Calculated properties

CdPbTe2 in No. 160 / PBE+D3(BJ) / cell volume per atom 37.5 Å³ per atom
ordered Ru2As0.5P0.5 in No. 99, tin incorporated on the arsenic sublattice, site fraction 1/4 / PET-OMAD-S (machine-learned potential) / ΔE_sub 1.05 eV
WRuO4 in P-421m, (001) surface, 17.0 Å film / r²SCAN / surface energy γ 1.79 J/m2
MoFeSi2(001) surface in No. 4, 4.7 Å thick layer / vdW-DF-C09 / net spin moment 0.62 μB/atom
wurtzite aluminum phosphide(11-20) surface in No. 186, 11.7 Å thick layer / rSCAN / ionization potential 6.10 eV
SnTaS2 in No. 194, neutral missing tantalum atom, 32 atoms/cell / GGA-PBE / DOS within ~0.4 eV of E_F 0.398 states/eV per atom
Ag3Au5Zn8 in Pm-3m / GGA-PBE / mixing energy relative to AgZn and AuZn in the Pm-3m structure -15.19 meV/atom
SnTiSr2O6(100) surface in No. 87, 5.7 Å thick layer / GGA-PBE / avg. NN distance r_NN 2.026 Å / film thickness (nucleus to nucleus) 4.827 Å / minimum interatomic distance 1.764 Å
ordered Mg0.5Zn0.5Se in No. 156, neutral interstitial hydrogen, 36 atoms/cell / GGA-PBEsol / maximum host-atom displacement 0.111 Å
InCuAuCo(110) surface in No. 216, 4.3 Å thick layer / DFT-LDA (remark: doubtful) / net spin moment 0.27 μB/atom
rutile tin dioxide, gallium incorporated on the tin sublattice, site fraction 1/8 / GGA-PBEsol / a-axis length 4.758 Å / unit cell dimension c 3.187 Å / avg. dopant–NN distance (6 neighbors) 2.007 Å / change in cell volume per atom -1.522 %
Mg2Zn4S3Te3 in P3m1, Sb substituting for S (site 2 of 3), 1 in 9 / GGA-PBEsol (remark: doubtful: the moment doesn't fit the electron count, so bands are partly filled on this k-mesh) / calculated widest DOS gap near the Fermi level E_F 0.739 eV / calculated E_gap (HOMO-LUMO) 0.000 eV
AlAuS3(010) surface in No. 9, 22.5 Å thick layer / GGA-PBEsol / surface energy γ 0.31 J/m2
vanadium diselenide in No. 164, freestanding sheet, 2 ML / rev-vdW-DF2 / WF 5.32 eV; vs expt.: VSe2 (P-3m1): work function 5 eV (film, 1 layer, 300 K, synchrotron photoemission)
o-hafnium oxide in No. 29 / r²SCAN / cell volume per atom 11.1 Å³ per atom; vs expt.: HfO2 (P21/c): volume 11.53 Å³/atom (diffraction)
cuprous oxide(111) surface in No. 224, 12.5 Å thick layer / GGA-PBE / avg. NN distance r_NN 1.869 Å / film thickness (nucleus to nucleus) 11.35 Å / minimum interatomic distance 1.845 Å
Ti2ZrPb3O9 in No. 8, nitrogen incorporated on the oxygen sublattice (site 3 of 6), site fraction 1/18 / DFT-LDA / a-axis length 9.982 Å / unit-cell edge length b 5.515 Å / unit cell dimension c 6.936 Å / avg. dopant–NN distance (2 neighbors) 2.119 Å / change in cell volume per atom 0.197 %
Hf2ZrSe3Te3 in P3m1, Cl substituting for Te (site 1 of 3), 8.33% Cl / PBE+D3(BJ) (remark: doubtful) / DOS within ~0.4 eV of E_F 0.250 states/eV per atom
ordered NaMnAs0.5Sb0.5 in No. 99, magnesium incorporated on the sodium sublattice (9-fold site), site fraction 1/8 / GGA-PBEsol (remark: doubtful) / total spin magnetic moment of the cell 0.057 μ_B / highest spin magnetic moment among all atomic sites 3.406 μ_B
zincblende boron phosphide / DFT-LDA / calculated bandgap 1.19 eV; vs expt.: band gap 2.1 eV (indirect)
ordered ZnS0.5Se0.5 in No. 160 / r²SCAN / calculated widest DOS gap near the Fermi level E_F 1.904 eV / calculated E_gap (HOMO-LUMO) 1.904 eV
ordered Hf0.5Zr0.5O2(100) surface in No. 59, 7.2 Å thick layer / MACE-MPA-0 (machine-learned potential) / surface energy γ 0.87 J/m2
ordered Ge0.5Si0.5O2(100) surface in No. 113, 4.3 Å thick layer / GGA-PBEsol / ionization potential 8.68 eV
calcium chloride(110) surface in No. 225, 11.7 Å thick layer / GGA-PBE (remark: doubtful: it includes the strain energy of another functional's geometry) / surface energy γ 0.22 J/m2